Calculated properties

Mo2N (space group P42/mnm) by RPA@r2SCAN -> formation enthalpy -0.19 eV per atom [measured: Mo2N (phase not stated): formation enthalpy = -19.5 kcal/mol, or -0.2819 eV/atom (298 K)]
NbAu₂ (space group P6/mmm), under biaxial strain of -4.5% in the (112̄0) plane by rev-vdW-DF2 -> average volume per atom 16.3 Å3/atom [measured: unstrained NbAu2 (P6/mmm): volume = 16.89 Å³/atom (diffraction)]
SrNa₂SiTe₄ (space group I222) by SOGGA -> formation enthalpy -0.73 eV per atom
Be₃HgZn₃Se₇ (space group R3m), fixed Be₃HgZn₃S₇ cell by DFT (r2SCAN) -> conduction-band effective mass 0.42 m0
ZnTe (space group P6₄22), under an applied pressure of 6 GPa by SevenNet-l3i5 (machine-learned potential) -> average volume per atom 24.2 Å3/atom [measured: ZnTe (F-43m) at ambient pressure: volume = 28.22 Å³/atom (diffraction)]
MgHfO3 (space group P4mm) by GW (G0W0@PBE) -> calculated smallest direct gap 3.713 eV
Co₄STe₃ (space group P4mm) by r2SCAN+rVV10 -> calculated Eg 0.00 eV
SrMg2PbGe (space group I4mm) by DFT (PBEsol) (remark: doubtful: the average over energy may be far from the value at the Fermi level itself, and can even change the other way) -> mean density of states in a window of roughly ±0.4 eV centred on EF 0.373 states/eV per atom
413 MAX phase Ti₄AlN₃, under biaxial strain of +3% in the (101̄0) plane by DFT (PBEsol) -> strain-induced change in total energy 25.66 meV/atom, average in-plane stress (tensile positive) 11.96 GPa
HgInSbSe (space group R3m) by DFT (PBEsol) -> ρ 6.704 g/cm^3, mean nearest-neighbor separation 2.683 angstrom, cell length a 4.513 angstrom, average distance from the Hg site to its 4 nearest neighbors 2.758 angstrom
Ag₄Zn₂TiGeS₈ (space group C2) by SevenNet-0 (machine-learned potential) -> bulk modulus K 51 GPa
Zr₅FeZn₄ (space group P4/mmm) by DFT (PBEsol) -> bulk modulus K 123 GPa
C₉H₆CrO₃ (space group P2₁/m), under an applied pressure of 3 GPa by rVV10 -> conduction-band effective mass 2.16 m0
NbMnFe (space group Imma), uniaxial strain ε = +2% along [100] by PET-OMat-S (machine-learned potential) -> average volume per atom 13.2 Å3/atom
BaSrCo₄O₈ (space group P3̄), uniaxial strain ε = +3% along [0001] by DFT (PBEsol) -> average volume per atom 14.1 Å3/atom
MnCoCu2Te4 (space group P-42m) by DFT (r2SCAN) -> formation enthalpy -0.20 eV per atom
Pt5ZnP (space group P4/mmm), at 5 GPa by OFR2 -> mean density of states in a window of roughly ±0.2 eV centred on EF 0.430 states/eV per atom
Ag₇In₂ (space group P3̄m1) by PET-OMat-S (machine-learned potential) -> formation enthalpy -0.04 eV per atom
Pb₂CdSnTe₄ (space group P2/m) by SevenNet-l3i5 (machine-learned potential) -> average volume per atom 33.0 Å3/atom
SmCo3B2 (space group P6/mmm) by DFT (r2SCAN) (remark: doubtful) -> formation enthalpy -0.28 eV per atom
In₂F₃ (space group C2/m) by DFT (r2SCAN) -> strong-absorption onset (α = 10 μm⁻¹) 2.708 eV, reflectance at 589 nm 18.44 %, n at 589 nm 2.504, k at 589 nm 0.042, n at 193 nm 1.117, k at 193 nm 0.845
InSn2Sb3 (space group Cmcm) by DFT (PBEsol) -> mean density of states in a window of roughly ±0.4 eV centred on EF 0.508 states/eV per atom
monoclinic CBr₄ (space group C2/c), under an applied pressure of 4 GPa by r2SCAN+rVV10 -> average volume per atom 23.7 Å3/atom [measured: CBr4 (C2/c) at ambient pressure: volume = 31.88 Å³/atom (diffraction)]
Y₃InN₂ (space group P6₃/mmc), under an applied pressure of 8 GPa by DFT (r2SCAN) -> mean density of states in a window of roughly ±0.4 eV centred on EF 0.313 states/eV per atom
Zn₂GaMg (space group Pmma), uniaxial strain ε = +1% along [001] by HSE12s+SOC -> mean density of states in a window of roughly ±0.2 eV centred on EF 0.273 states/eV per atom
Mn₅FePt₂Ni₈ (space group P1̄), under biaxial strain of -2% in the (001) plane by SevenNet-l3i5 (machine-learned potential) -> strain-induced change in total energy 6.700 meV/atom, average in-plane stress (tensile positive) -4.507 GPa
Ag₂CoI₄ (space group P4̄2m), spin spiral with a rotation angle of 120° by r2SCAN+rVV10 -> largest local spin magnetic moment μ_spin 2.441 Bohr magnetons, ΔE with respect to the parallel-spin start -3.504 meV per Co atom
YGeTeO₆ (space group P312) by DFT (r2SCAN) (remark: doubtful: the average over energy may be far from the value at the Fermi level itself, and can even change the other way) -> mean density of states in a window of roughly ±0.2 eV centred on EF 0.483 states/eV per atom
W₂Si₃Ge (space group Amm2), uniaxial strain ε = +2.4% along [100] by DFT (r2SCAN) -> mean density of states in a window of roughly ±0.2 eV centred on EF 0.085 states/eV per atom, strain-induced change in total energy 10.44 meV/atom, σ_uniaxial (tensile > 0) 9.966 GPa
Sr₂CN₂H₂ (space group P3̄m1) by hybrid DFT (HSE06) -> Debye temperature from elastic constants 315.0 K
TaCrIrNi (space group Pmmm) by DFT (PBEsol) -> mean density of states in a window of roughly ±0.2 eV centred on EF 0.833 states/eV per atom, average vF 3.698 10⁵ m/s, spin polarization ratio near the Fermi energy 4.60 %, largest local spin magnetic moment μ_spin 0.147 Bohr magnetons, VRH shear modulus G 134.3 GPa, E_VRH 347.0 GPa
TiCo4Ga3 (space group Pmmm) by MACE-MPA-0 (machine-learned potential) -> VRH shear modulus G 72.41 GPa, E_VRH 191.1 GPa, Voigt-Reuss-Hill Poisson ratio ν_VRH 0.320, polycrystalline longitudinal sound velocity 5.715 km s⁻¹, vt (polycrystal) 2.941 km s⁻¹, Debye temperature from elastic constants 425.7 K